Simulation summary

Within PET-OMAD-S+D3(BJ) (machine-learned potential), YPdP (#216) (remark: without LO-TO splitting) is found to have a highest-frequency Γ mode without LO–TO splitting of 237 cm⁻¹.
Experimentally, unstrained BP (zinc blende, F-43m) has a highest zone-centre phonon of 794 cm⁻¹ (300 K, Raman scattering). zinc-blende BP (F-43m) (+3% shear strain between [110] and [001]) was studied in AM05 (remark: without LO-TO splitting), where its highest-frequency Γ mode without LO–TO splitting equals 842 cm⁻¹.